Calculated properties

According to PET-OMat-S (machine-learned potential), IrPd3 in Pm-3m (on the lattice of IrRh3) has a Hill shear modulus of 100.4 GPa, a modulus of elasticity (Hill average) of 268.7 GPa, a stiffness matrix element C11 of 366.9 GPa, a stiffness matrix element C12 of 231.2 GPa, a stiffness matrix element C44 of 130.6 GPa and a ν_H of 0.338.
According to PET-OMat-S (machine-learned potential), orthorhombic Li2MgCl4 in Cmmm, no. 65 has a Hill shear modulus of 13.71 GPa, a modulus of elasticity (Hill average) of 34.56 GPa, a ν_H of 0.261, a longitudinal wave velocity of the polycrystalline aggregate of 4.456 km s⁻¹, a polycrystalline shear wave velocity of 2.536 km s⁻¹ and a Θ_D (elastic) of 309.0 K.
According to EAM (force field), omega-Ti has a Hill shear modulus of 32.28 GPa, a modulus of elasticity (Hill average) of 87.98 GPa, a stiffness matrix element C11 of 178.7 GPa, a stiffness matrix element C12 of 100.5 GPa, a stiffness matrix element C13 of 47.24 GPa and a stiffness matrix element C33 of 214.7 GPa. When Ti (P6/mmm) is measured, the shear modulus is 60 GPa (polycrystal, resonant ultrasound), the Young's modulus is 152 GPa (polycrystal, resonant ultrasound), the C11 is 178.9 GPa (300 K, measured polycrystal stiffness), the C12 is 90.2 GPa (300 K, measured polycrystal stiffness), the C13 is 60.8 GPa (300 K, measured polycrystal stiffness) and the C33 is 228.4 GPa (300 K, measured polycrystal stiffness).
At the PET-OMAD-S (machine-learned potential) level, orthorhombic VMo3B4 in Cmc2_1, no. 36 (ordering with Cmc21 symmetry, 50% of pairs unlike) shows a Hill shear modulus of 164.6 GPa, a modulus of elasticity (Hill average) of 413.0 GPa, a highest Γ-point phonon frequency of the simulation cell of 706.9 1/cm, a relative energy vs. Pm ordering of 3.062 meV atom⁻¹, a ν_H of 0.254 and a longitudinal wave velocity of the polycrystalline aggregate of 7.891 km s⁻¹.
According to SevenNet-0 (machine-learned potential), orthorhombic La2NiAs in Pnma, no. 62 has a Hill shear modulus of 17.17 GPa, a modulus of elasticity (Hill average) of 46.88 GPa, a ν_H of 0.365, a longitudinal wave velocity of the polycrystalline aggregate of 3.450 km s⁻¹, a polycrystalline shear wave velocity of 1.589 km s⁻¹ and a Θ_D (elastic) of 182.0 K.
At the MACE-MPA-0 (machine-learned potential) level, VScO3 in P63/mmc shows a Hill shear modulus of 42.49 GPa, a modulus of elasticity (Hill average) of 116.8 GPa, a stiffness matrix element C11 of 221.5 GPa, a stiffness matrix element C12 of 180.1 GPa, a stiffness matrix element C13 of 89.84 GPa and a stiffness matrix element C33 of 246.6 GPa.
At the PET-OMat-S (machine-learned potential) level, Cr3W6Ta2 in C2/m shows a Hill shear modulus of 102.3 GPa, a modulus of elasticity (Hill average) of 270.4 GPa, a ν_H of 0.321, a longitudinal wave velocity of the polycrystalline aggregate of 4.945 km s⁻¹, a polycrystalline shear wave velocity of 2.538 km s⁻¹ and a Θ_D (elastic) of 340.1 K.
At the PET-OMat-S (machine-learned potential) level, BaSmGe2 in Cmcm shows a Hill shear modulus of 27.01 GPa, a modulus of elasticity (Hill average) of 66.75 GPa, a ν_H of 0.235, a longitudinal wave velocity of the polycrystalline aggregate of 3.553 km s⁻¹, a polycrystalline shear wave velocity of 2.090 km s⁻¹ and a Θ_D (elastic) of 224.3 K.
According to PET-MAD-S 1.6 (machine-learned potential), WTiO4 in I41md has a Hill shear modulus of 99.45 GPa, a modulus of elasticity (Hill average) of 263.6 GPa, a stiffness matrix element C11 of 516.9 GPa, a stiffness matrix element C12 of 48.26 GPa, a stiffness matrix element C13 of 195.2 GPa and a stiffness matrix element C33 of 353.5 GPa.
At the MACE-MPA-0 (machine-learned potential) level, orthorhombic Ni2MnFe in Pmm2, no. 25 shows a Hill shear modulus of 92.10 GPa, a modulus of elasticity (Hill average) of 230.2 GPa, a highest Γ-point phonon frequency of the simulation cell of 268.8 1/cm, a relative energy vs. Pmmm ordering of -3.336 meV atom⁻¹, a ν_H of 0.250 and a longitudinal wave velocity of the polycrystalline aggregate of 5.819 km s⁻¹.
According to DFT-PBEsol, monoclinic Cs2BaZn2Se4 in C2/m, no. 12 has a Hill shear modulus of 12.59 GPa, a modulus of elasticity (Hill average) of 30.97 GPa, a ν_H of 0.230, a longitudinal wave velocity of the polycrystalline aggregate of 2.709 km s⁻¹ and a polycrystalline shear wave velocity of 1.605 km s⁻¹.
According to PET-OMat-S (machine-learned potential), trigonal KAg2TlSe2 in P-3m1, no. 164 has a Hill shear modulus of 13.52 GPa, a modulus of elasticity (Hill average) of 34.96 GPa, a stiffness matrix element C11 of 67.42 GPa, a stiffness matrix element C12 of 33.92 GPa, a stiffness matrix element C13 of 14.81 GPa and a stiffness matrix element C33 of 27.29 GPa.
According to MACE-MPA-0 (machine-learned potential), ScNbCoZn in P4mm has a Hill shear modulus of 31.48 GPa, a modulus of elasticity (Hill average) of 86.75 GPa, a stiffness matrix element C11 of 143.1 GPa, a stiffness matrix element C12 of 108.8 GPa, a stiffness matrix element C13 of 106.8 GPa and a stiffness matrix element C33 of 135.9 GPa.
At the SevenNet-l3i5 (machine-learned potential) level, cubic Hf4Rh4Sb3As in P-43m, no. 215 shows a Hill shear modulus of 42.15 GPa, a modulus of elasticity (Hill average) of 115.2 GPa, a stiffness matrix element C11 of 195.0 GPa, a stiffness matrix element C12 of 118.2 GPa, a stiffness matrix element C44 of 44.84 GPa and a ν_H of 0.366.
According to PET-OMat-S (machine-learned potential), FeCo4Mn in P6/mmm (remark: doubtful: the cell is unstable against strain in DFT) has a Hill shear modulus of 64.97 GPa, a modulus of elasticity (Hill average) of 164.5 GPa, a stiffness matrix element C11 of 239.5 GPa, a stiffness matrix element C12 of 83.84 GPa, a stiffness matrix element C13 of 32.37 GPa and a stiffness matrix element C33 of 279.0 GPa.
At the PET-MAD-S 1.6 (machine-learned potential) level, BaSr4O5 in C2/m shows a Hill shear modulus of 54.24 GPa, a modulus of elasticity (Hill average) of 134.7 GPa, a ν_H of 0.242, a longitudinal wave velocity of the polycrystalline aggregate of 5.514 km s⁻¹, a polycrystalline shear wave velocity of 3.217 km s⁻¹ and a Θ_D (elastic) of 405.4 K.
According to SevenNet-0 (machine-learned potential), Ti3Pt12Cu in P4/mmm (on the lattice of Mn3Pt12Cu) has a Hill shear modulus of 54.21 GPa, a modulus of elasticity (Hill average) of 151.0 GPa, a stiffness matrix element C11 of 291.7 GPa, a stiffness matrix element C12 of 210.3 GPa, a stiffness matrix element C13 of 205.9 GPa and a stiffness matrix element C33 of 291.4 GPa.
According to DFT-PBEsol, tetragonal Mo5Pt4Mn in P4/mmm, no. 123 has a Hill shear modulus of 149.0 GPa, a modulus of elasticity (Hill average) of 383.0 GPa, a stiffness matrix element C11 of 576.6 GPa, a stiffness matrix element C12 of 101.3 GPa, a stiffness matrix element C13 of 213.9 GPa and a stiffness matrix element C33 of 459.5 GPa.
At the PET-MAD-S 1.6+D3(BJ) (machine-learned potential) level, triclinic C26H12Se8 in P-1, no. 2 shows a Hill shear modulus of 3.87 GPa, a modulus of elasticity (Hill average) of 10.29 GPa and a ν_H of 0.330.
According to Stillinger-Weber (force field), orthorhombic HgZn3Se3Te in Imm2, no. 44 has a Hill shear modulus of 26.83 GPa, a modulus of elasticity (Hill average) of 70.74 GPa, a ν_H of 0.318, a longitudinal wave velocity of the polycrystalline aggregate of 4.026 km s⁻¹, a polycrystalline shear wave velocity of 2.079 km s⁻¹ and a Θ_D (elastic) of 235.6 K.
According to SevenNet-0 (machine-learned potential), thortveitite-type Lu2Si2O7 has a Hill shear modulus of 63.86 GPa, a modulus of elasticity (Hill average) of 167.6 GPa, a ν_H of 0.312, a longitudinal wave velocity of the polycrystalline aggregate of 6.163 km s⁻¹, a polycrystalline shear wave velocity of 3.222 km s⁻¹ and a Θ_D (elastic) of 459.8 K. As measured, it has a Young's modulus of 198 GPa (beta (type C), ceramic, 300 K, nanoindentation).
At the PET-MAD-S 1.6 (machine-learned potential) level, orthorhombic CsRbNa2SeS in Amm2, no. 38 shows a Hill shear modulus of 11.22 GPa, a modulus of elasticity (Hill average) of 28.68 GPa, a highest Γ-point phonon frequency of the simulation cell of 223.0 1/cm, a relative energy vs. Imm2 ordering of -0.910 meV atom⁻¹, a ν_H of 0.278 and a longitudinal wave velocity of the polycrystalline aggregate of 3.274 km s⁻¹.
At the SevenNet-l3i5 (machine-learned potential) level, tetragonal Pb2RuTaO6 in P4/mmm, no. 123 shows a Hill shear modulus of 66.06 GPa, a modulus of elasticity (Hill average) of 174.9 GPa, a stiffness matrix element C11 of 296.0 GPa, a stiffness matrix element C12 of 97.10 GPa, a stiffness matrix element C13 of 102.6 GPa and a stiffness matrix element C33 of 293.1 GPa.
According to MACE-MPA-0 (machine-learned potential), cubic DyLi2Pb in Fm-3m, no. 225 has a Hill shear modulus of 27.00 GPa, a modulus of elasticity (Hill average) of 60.32 GPa, a stiffness matrix element C11 of 51.16 GPa, a stiffness matrix element C12 of 13.79 GPa, a stiffness matrix element C44 of 34.56 GPa and a ν_H of 0.117.
According to MACE-MPA-0 (machine-learned potential), rhombohedral MgSc4Ir2 in R-3m, no. 166 has a Hill shear modulus of 20.91 GPa, a modulus of elasticity (Hill average) of 58.46 GPa, a stiffness matrix element C11 of 124.6 GPa, a stiffness matrix element C12 of 96.19 GPa, a stiffness matrix element C13 of 74.65 GPa and a stiffness matrix element C33 of 120.8 GPa.
At the PET-OMAD-S (machine-learned potential) level, orthorhombic Sr2Al2Se5 in Ima2, no. 46 shows a Hill shear modulus of 18.43 GPa, a modulus of elasticity (Hill average) of 49.09 GPa, a ν_H of 0.332, a longitudinal wave velocity of the polycrystalline aggregate of 4.055 km s⁻¹, a polycrystalline shear wave velocity of 2.035 km s⁻¹ and a Θ_D (elastic) of 229.7 K.
According to SevenNet-l3i5 (machine-learned potential), tetragonal KNi2S2 in I4/mmm, no. 139 has a Hill shear modulus of 7.07 GPa, a modulus of elasticity (Hill average) of 18.84 GPa, a stiffness matrix element C11 of 42.78 GPa, a stiffness matrix element C12 of 20.40 GPa, a stiffness matrix element C13 of 9.06 GPa and a stiffness matrix element C33 of 21.45 GPa.
According to MACE-MPA-0 (machine-learned potential), trigonal Ni2CuAl3 in P3m1, no. 156 has a Hill shear modulus of 45.46 GPa, a modulus of elasticity (Hill average) of 121.2 GPa, a stiffness matrix element C11 of 163.1 GPa, a stiffness matrix element C12 of 90.50 GPa, a stiffness matrix element C13 of 82.87 GPa and a stiffness matrix element C33 of 273.0 GPa.
At the PET-OMat-S (machine-learned potential) level, hexagonal MnGa2Al6 in P-62c, no. 190 (remark: doubtful: it relaxed to a cell whose proportions differ from the given one's by over 8%) shows a Hill shear modulus of 19.84 GPa, a modulus of elasticity (Hill average) of 54.40 GPa, a highest Γ-point phonon frequency of the simulation cell of 318.0 1/cm, a total energy minus that of the P-62m configuration in which 0% of pairs are unlike of 81.94 meV atom⁻¹, a ν_H of 0.371 and a longitudinal wave velocity of the polycrystalline aggregate of 4.814 km s⁻¹.
According to SevenNet-0 (machine-learned potential), rhombohedral Zn7S3Te4 in R3m, no. 160 has a Hill shear modulus of 14.59 GPa, a modulus of elasticity (Hill average) of 39.88 GPa, a stiffness matrix element C11 of 71.04 GPa, a stiffness matrix element C12 of 39.65 GPa, a stiffness matrix element C13 of 34.56 GPa and a stiffness matrix element C33 of 91.19 GPa.
According to PET-OMat-S (machine-learned potential), monoclinic Sn3Si7 in Cm, no. 8 has a Hill shear modulus of 42.56 GPa, a modulus of elasticity (Hill average) of 105.0 GPa, a ν_H of 0.234, an empirically predicted hardness H_V of 6.427 GPa, a longitudinal wave velocity of the polycrystalline aggregate of 5.719 km s⁻¹ and a polycrystalline shear wave velocity of 3.372 km s⁻¹.
According to EAM (force field), TaMoNiAl in F-43m has a Hill shear modulus of 30.83 GPa, a modulus of elasticity (Hill average) of 85.14 GPa, a stiffness matrix element C11 of 135.5 GPa, a stiffness matrix element C12 of 110.7 GPa, a stiffness matrix element C44 of 55.70 GPa and a ν_H of 0.381.